Computed values

Compound; Symmetry; Case; Functional; Remark; Result; experimental value
PtSnS2Te2; P3m1, No. 156; -; optPBE-vdW; without LO-TO splitting; highest zone-center phonon 282 cm⁻¹; -
TiIr; Cmcm, No. 63; -; MS-B86bl; -; density of states within about 0.2 eV of the Fermi level 0.769 states/eV per atom; -
ordered ZnS0.25Se0.75; Cm, No. 8; -1.5% biaxial strain in the (001) plane; Stillinger-Weber (force field); -; "energy relative to the unstrained cell 3.617 meV/atom; mean in-plane stress, positive in tension -1.797 GPa"; -
Tl3IBr2; Immm; -; DFT (PBEsol); -; volume 37.1 Å³ per atom; -
TiMo2Ga9; Fmmm, No. 69; -; PET-OMat-S (machine-learned potential); -; volume 15.5 Å³ per atom; -
InAl2NP2; I-4m2, No. 119; +0.75% shear strain between [100] and [001]; PET-OMAD-S (machine-learned potential); -; "mean lattice thermal conductivity at 300 K 12.41 W/(m K); lattice thermal conductivity across the c axis at 300 K 15.60 W/(m K); mean lattice thermal conductivity at 300 K with a single isotope of each element 12.43 W/(m K)"; -
tetragonal perovskite SrRuO3; I4/mcm, No. 140; +2% uniaxial strain along [001], other dimensions held; DFT (PBEsol); -; "density of states within about 0.2 eV of the Fermi level 0.503 states/eV per atom; spin polarisation near the Fermi level -16.92 %; largest spin moment on one atom 1.012 μB; energy relative to the unstrained cell 4.641 meV/atom; uniaxial stress, positive in tension 6.034 GPa"; unstrained SrRuO3 (Pnma): ordered moment 1.4 μB (for Ru, neutron powder diffraction)
MnTlSn; I4mm, No. 107; -; DFT-LDA; without LO-TO splitting; highest zone-center phonon 151 cm⁻¹; -
Mg3Zr2Ru; P4/mmm; -; r2SCAN meta-GGA; -; volume 20.7 Å³ per atom; -
K3Hf2ZrTe6; Cm, No. 8; -; DFT (PBEsol); doubtful: it relaxed to a cell whose proportions differ from the given one's by over 8%; bulk modulus 38 GPa; -
CaZnAl; Imma; -; DFT (PBEsol); -; "lowest optical phonon at the zone centre (negative if imaginary) 108.3 cm⁻¹; electron-phonon coupling constant λ 0.366; electrons' mean free path at 300 K 9.023 nm"; -
As2OS2; Cmc21; -; HISS; -; computed band gap 2.19 eV; -
In4NP2As; P-4m2, No. 115; -; GFN1-xTB (tight binding); -; lowest optical phonon at the zone centre (negative if imaginary) 24.59 cm⁻¹; -
MoNiAl2; Fm-3m, No. 225; +1% biaxial strain in the (001) plane; r2SCAN meta-GGA; -; volume 13.5 Å³ per atom; -
LaY3In4O12; Pm, No. 6; -; HSE06 hybrid DFT; -; formation energy -2.62 eV per atom; -
Bi2O2S; Pnnm; +1% uniaxial strain along [001]; DFT (PBEsol); -; "energy relative to the unstrained cell 0.696 meV/atom; uniaxial stress, positive in tension 1.286 GPa"; -